Simulation summary

Experimentally, GaN (hexagonal) has a bulk modulus of 210 GPa (derived from measured elastic constants, Brillouin scattering). DFT-r2SCAN predicts that zinc-blende gallium mononitride has an incompressibility of 197 GPa.
DFT-r2SCAN predicts that LaCoGeN (P4/nmm) has an incompressibility of 145 GPa.
r²SCAN+rVV10 gives InCa (No. 139) an incompressibility of 40 GPa.
DFT-r2SCAN predicts that SrB2C2 (I4/mcm) has an incompressibility of 135 GPa.
DFT-r2SCAN predicts that ZrNiH3 (Cmcm) has an incompressibility of 161 GPa.
DFT-r2SCAN gives ZrNi2Al5 (I4/mmm) an incompressibility of 131 GPa.
DFT-r2SCAN predicts that Sn3La5 (No. 193) (no spin) has an incompressibility of 48 GPa.
As measured, Mo2C (Pbcn) has a bulk modulus of 307 GPa (by high-pressure x-ray diffraction). DFT-r2SCAN gives Mo2C (molybdenum hemicarbide) (No. 162) an incompressibility of 311 GPa.
DFT-r2SCAN predicts that half-Heusler LiZnAs (F-43m) has an incompressibility of 61 GPa.
DFT-r2SCAN predicts that Ti3H2 (No. 71) has an incompressibility of 126 GPa.
DFT-r2SCAN predicts that Ir3Mn (No. 194) has an incompressibility of 281 GPa.
DFT-r2SCAN predicts that CoZr2Si2 (No. 12) has an incompressibility of 160 GPa.
DFT-r2SCAN gives Heusler MnPd2Ge (No. 225) an incompressibility of 148 GPa.
DFT-r2SCAN predicts that Sc6S5 (No. 12) has an incompressibility of 96 GPa.
When Fe2Ni (alloy, Fm-3m) is measured, the bulk modulus is 101.6 GPa (298 K, adiabatic). DFT-r2SCAN gives Fe2Ni (Cmcm) an incompressibility of 185 GPa.
DFT-r2SCAN predicts that TaBi6O12 (No. 148) has an incompressibility of 76 GPa.
DFT-r2SCAN gives GaNi2Y (No. 51) an incompressibility of 107 GPa.
DFT-r2SCAN predicts that AlNbO4 (C2/m) has an incompressibility of 213 GPa.
r²SCAN+U predicts that Nb3CrO6 (No. 1) has an incompressibility of 210 GPa.
DFT-r2SCAN gives RuY3 (No. 62) an incompressibility of 62 GPa.
r²SCAN+U predicts that Cd2OS (Pna21) has an incompressibility of 80 GPa.
r²SCAN+U gives V2MnTeO7 (No. 2) an incompressibility of 67 GPa.
DFT-r2SCAN gives PtV2C (No. 194) an incompressibility of 259 GPa.
DFT-PBEsol predicts that Hf3Fe2Si3 (Cmcm) has an incompressibility of 185 GPa.
DFT-r2SCAN predicts that Fe5Ga2Si (Pmmn) has an incompressibility of 139 GPa.
r²SCAN+U gives Ca3Bi2Te6 (R-3m) an incompressibility of 25 GPa.
As measured, YVO4 (I41/a) has a bulk modulus of 138 GPa (powder, high-pressure XRD). DFT-r2SCAN predicts that scheelite-type yttrium vanadate has an incompressibility of 155 GPa.
DFT-r2SCAN gives Th2FeN3 (No. 71) an incompressibility of 174 GPa.
DFT-r2SCAN gives LiScO2 (lithium scandium oxide) (No. 141) an incompressibility of 131 GPa.
r²SCAN+rVV10 predicts that SrP (No. 189) has an incompressibility of 50 GPa.
DFT-r2SCAN gives ZnY2Si3 (No. 70) an incompressibility of 97 GPa.
r²SCAN+rVV10 gives La3PN5 (No. 140) an incompressibility of 139 GPa.